DFT (PBEsol) predicts that Pt2PdSn (P4/mmm, tetragonal) has a room-temperature resistivity of 30.3 uOhm cm. r2SCAN meta-GGA gives YPd2Sn (Fm-3m) a density of 9.075 g/cm^3, an average distance from each atom to its closest neighbor of 2.923 Å, a lattice parameter a of 6.752 Å and an Y-site bond length averaged over the 8 nearest neighbours of 2.923 Å. Experimentally, YPd2Sn (Fm-3m) has a = 6.716 Å (polycrystal, powder X-ray diffraction). PBE0 gives BiGaS3 (P2_1/m, monoclinic) a calculated bandgap energy of 2.88 eV. HISS gives NbHfCN (I-4m2) a calculated bandgap energy of 0.00 eV. r2SCAN meta-GGA gives Ag2ZnSiS2Te2 (C2) a calculated bandgap energy of 1.12 eV. HSE12 predicts that Ni2Au (I4/mmm) (remark: doubtful: it relaxed to a cell whose proportions differ from the given one's by over 8%) has a V/N of 13.7 Å³/atom. TASK gives LiZn2GaO4 (I-42m, tetragonal) an electron band mass of 0.35 m₀. DFT (PBEsol) gives Ga5SbAs4 (I-4, tetragonal) a bulk modulus B0 of 65 GPa. HSE06 hybrid DFT predicts that CuAu-ordered GaAlAs2 (under biaxial strain of -2.25% in the (100) plane) has a calculated bandgap energy of 1.66 eV. rev-vdW-DF2 gives AuFeI4 (I-4) (on the lattice of AgFeI4) a N(E) within ~0.2 eV of EF of 0.310 states/eV per atom, a spin polarisation in the vicinity of the Fermi level of 2.49 % and a maximum site-projected spin moment of 3.446 Bohr magnetons. HSE06 hybrid DFT predicts that TiMoPd (P4/nmm) has a calculated bandgap energy of 0.00 eV. MACE-MPA-0 (machine-learned potential) predicts that In4GaP3Sb2 (R3m) has a V/N of 29.2 Å³/atom.